## Sn₃Co₂ in P-4c2
SevenNet-0 (machine-learned potential) results
remark: doubtful: it relaxed to a cell whose proportions differ from the given one's by over 8%
formation energy: 0.01 eV/atom

## La2Sb in I4/mmm, +3.6% biaxial strain in the (001) plane
PET-OMat-S (machine-learned potential) results
volume: 34.4 Å³/atom
experiment: unstrained La2Sb (I4/mmm): volume 32.32 Å³/atom (diffraction)

## LuOH in F-43m
r2SCAN results
bulk modulus: 146 GPa

## stannite-type copper cadmium tin sulfide
vdW-DF3-opt2 results
formation energy: -0.50 eV/atom

## In₂Sc₂Al₃N₇ in I4/mmm
B1WC results
computed smallest direct gap: 1.874 eV

## L10 FeNi in P4/mmm
r2SCAN-L results
magnetic moment: 1.66 μB/atom
experiment: Fe0.5Ni0.5 (alloy, Fm-3m): saturation moment per atom 1.56 μB (single crystal, 300 K, disordered, volume magnetization)

## AuAgTa₃ in Fmm2, I4mm order
vdW-DF-C09 results
density of states within about 0.4 eV of the Fermi level: 0.593 states/eV per atom

## CuH₃NBr in P2₁
PBEsol results
mean distance from the Cu site to its first shell of neighbours: 1.966 Å

## RuFeSrO₆ in P-31m
SevenNet-0 (machine-learned potential) results
shear modulus (Hill average): 19.05 GPa
Young's modulus (Hill average): 51.43 GPa
highest zone-centre vibration of the computed cell: 547.5 cm⁻¹
energy relative to the P312 order: 75.78 meV/atom
Poisson's ratio (Hill average): 0.349
longitudinal speed of sound in a polycrystal: 4.236 km/s

## AuPd₄Fe in Pmmm, spins parallel
HSE06 results
largest spin moment on one atom: 3.742 μB

## MgNdPO in R-3m
B3LYP results
largest spin moment on one atom: 2.827 μB

## C₄H₃BrN₂ in P2₁/c, at 1 GPa
r2SCAN+D3(BJ) results
remark: without LO-TO splitting
highest zone-center phonon: 3180 cm-1

## ZnHg₃S₂Te₂ in P3m1, -1.2% biaxial strain in the (0001) plane
vdW-DF2 results
energy relative to the unstrained cell: 1.804 meV/atom
mean in-plane stress, positive in tension: -0.798 GPa

## PbSnIn₂Cu₈Sb₄ in Cmmm, on the lattice of Au8In2SnPbSb4
HSEsol results
density of states within about 0.4 eV of the Fermi level: 0.447 states/eV per atom

## Al₂Mo₂C in P6₃/mmc
PET-OMAD-S (machine-learned potential) results
volume: 14.3 Å³/atom

## HfTiScN in P-3m1
PET-MAD-S 1.6 (machine-learned potential) results
formation energy: -1.04 eV/atom